Computed values

Crystal  Space group  Case  Method  Remark  Result  experiment
(0001) V2GaC MAX phase surface  -  -  the study of adsorption in HSE06 (starting from r²SCAN's structures)  -  H adsorption energy (HSE06) -1.15 eV; Cl adsorption energy (HSE06) -2.71 eV; E_ads(H) − E_ads(Cl) (HSE06) 1.55 eV  -
(001) Ga2Ti2O7 surface  P21/c, monoclinic  -  r2SCAN meta-GGA  -  E_surf 0.80 J/m^2  -
(105) Mg4Ag5In surface  P4/mmm, tetragonal  -  r2SCAN meta-GGA  on (105), nearest to Ag  H2 dissociated-state energy with the fragments next to each other (r2SCAN meta-GGA) 0.08 eV  -
NiSn7Ge16O48  C2  -  r2SCAN meta-GGA  -  magnetization M 0.00 μB per atom  -
Cu2InO4  I41/a, tetragonal  compare: mixture  LDA against the same mixture relaxed again  -  ΔE_LDA vs. competing-phase mixture -6 meV per atom  -
(101) Ni19Ge12 surface  C2, monoclinic  no spin  r2SCAN meta-GGA  -  E_surf 1.65 J/m^2  -
SiO2  I-42d  -  r²SCAN+rVV10  -  modulus of rigidity 31 GPa; Young's modulus 68 GPa  SiO2 (amorphous, fused quartz): Young's modulus = 73 GPa; SiO2 (amorphous, silica glass): shear modulus = 31.2 GPa
SrAgAs  P63/mmc, hexagonal  -  r2SCAN meta-GGA  -  formation enthalpy -0.93 eV/atom  -
(110) Cu6TaNbS8 surface  P-4m2, tetragonal  -  r2SCAN meta-GGA  may be polar  E_surf 0.67 J/m^2  -
Ba3GeO4  Pmn21  -  r2SCAN meta-GGA  -  ion-clamped dielectric constant (r²SCAN) 4.15  -
(-211) Zr3TiO8 surface  P-1, triclinic  -  r2SCAN meta-GGA  -  E_surf 1.23 J/m^2  -
LiCoPO4  Cc  neutral O vacancy  r²SCAN+U  -  change in total supercell magnetisation on introducing a vacancy 0.00 μB  -
Lu2Ru2O7  Fd-3m  interstitial K  r2SCAN meta-GGA  with one Lu atom pushed out of its site  relaxation volume of one K interstitial 25.5 Å³  -
AgCu7P8N16  I-4  -  B3LYP  -  density 5.26 g/cm^3; decomposition energy ΔE_d (compound minus competing phases) 63 meV per atom  -
Sr2Ta2O7  Cmc21, orthorhombic  -  HSE06 hybrid DFT  -  calculated smallest direct gap 4.49 eV  Sr2Ta2O7 (Cmcm): band gap = 4.6 eV (powder)
FeSnF6  P-1, triclinic  -  r²SCAN+U  -  mean atomic volume 13.7 Å³/atom  FeSnF6 (R-3): volume = 14.09 Å³/atom (diffraction)
(301) LuPt8 surface  I4/mmm, tetragonal  -  r2SCAN meta-GGA  -  E_vac − E_F 5.08 eV  -
AgBC4N4  P-43m  -  r2SCAN meta-GGA  -  magnetization M 0.00 μB per atom  -
ThTa2O7  Imma, orthorhombic  -  r2SCAN meta-GGA  -  density 8.50 g/cm^3; decomposition energy ΔE_d (compound minus competing phases) 107 meV per atom; cohesive energy per atom 7.51 eV/atom  -
Ti2S3  C2/m, monoclinic  -  r²SCAN+rVV10  the magnetic order is undecided  largest atom-resolved magnetic moment 0.17 μB; volume magnetization μ_0M 0.00 T; magnitude of the spin polarisation P at the Fermi energy 0.00 %; energy of the lowest non-ferromagnetic order relative to the ferromagnetic state -1 meV per magnetic atom  -
CdAlSbS  R3m, rhombohedral  neutral S vacancy (VS), S-rich  r2SCAN meta-GGA  -  E_f 3.49 eV  -
K4P2O7  P63/mmc, hexagonal  -  HSE06 hybrid DFT  -  calculated smallest direct gap 5.37 eV; density 2.39 g/cm^3; decomposition energy ΔE_d (compound minus competing phases) 22 meV per atom  K4P2O7 (phase not stated): density = 2.33 g/cm³
Ba2VO4  P21/c  -  r²SCAN+U  -  density 5.33 g/cm^3; decomposition energy ΔE_d (compound minus competing phases) -8 meV per atom  -
NbW5  Cmmm  -  r2SCAN meta-GGA  -  mean atomic volume 16.2 Å³/atom  -